Calculated properties

MACE-MPA-0 (machine-learned potential) predicts that KAsGeO [R3m] (remark: doubtful: it relaxed to a cell whose proportions differ from the given one's by over 8%) has a G_H of 3.33 GPa, an E_Hill of 9.15 GPa, an elastic tensor component C11 of 18.20 GPa, an elastic tensor component C12 of 4.34 GPa, an elastic tensor component C13 of 8.14 GPa and an elastic tensor component C33 of 38.70 GPa.
WC gives Al3AsSb2 [P3m1] a hole eff. mass (directional harmonic avg.) of 0.179 mₑ.
r2SCAN meta-GGA predicts that Hf5InN6 [C2/m] has a mass per unit volume of 12.91 g/cm³, a nearest-neighbor distance averaged over all atoms of 2.255 Å, an a-axis length of 5.558 Å, a lattice constant b of 9.656 Å, a cell parameter along the c axis of 5.554 Å and an angle β between the conventional lattice vectors a and c of 109.7 deg.
GFN1-xTB (tight binding) gives SiGe [P-3m1] (+2.4% biaxial strain in the (0001) plane, other dimensions held) a lowest zone-center optical phonon frequency (negative if imaginary) of 50.54 cm^-1.
WC predicts that SnSbF [P-6m2] has a DOS within ~0.2 eV of E_F of 0.484 states/eV per atom and an average band velocity magnitude at E_F of 6.898 10⁵ m/s.
CHGNet 0.3.0 (machine-learned potential) predicts that spinel MnTi2O4 has a mean atomic volume of 11.5 Å³/atom.
r²SCAN+D3(BJ) gives ZrSnS4 [P-3m1] an a-axis length of 3.666 Å, a cell parameter along the c axis of 11.77 Å, a mass per unit volume of 4.100 g/cm³ and a nearest-neighbor distance averaged over all atoms of 2.566 Å.
When Cs2PdBr6 (Fm-3m) is measured, the highest zone-centre phonon is 255 cm⁻¹ (powder, far-infrared ATR peak). GGA-PBEsol predicts that vacancy-ordered double perovskite Cs2PdBr6 (remark: without LO-TO splitting) has an ω_max(Γ) of 256 cm^-1.
Experiment gives PtIn2 (Fm-3m) at ambient pressure a volume of 21.48 Å³/atom (diffraction). GGA-PBEsol predicts that PtIn2 [Fm-3m] (at 3 GPa) has a mean atomic volume of 21.0 Å³/atom.
PET-MAD-S 1.6 (machine-learned potential) predicts that ordered Cs1.5K0.5AgSb [Pm] (under biaxial strain of -3% in the (001) plane) has a ΔE vs. the undeformed cell of 3.913 meV/atom and an average in-plane stress (tensile positive) of -0.500 GPa.
GGA-PBEsol predicts that SnSiO4 [Pmn21] (+1.5% biaxial strain in the (100) plane) has a mean atomic volume of 10.2 Å³/atom.
GGA-PBE predicts that Hf2NbTiO8 [P-42m] has a magnetic moment per atom of 0.08 μB per atom.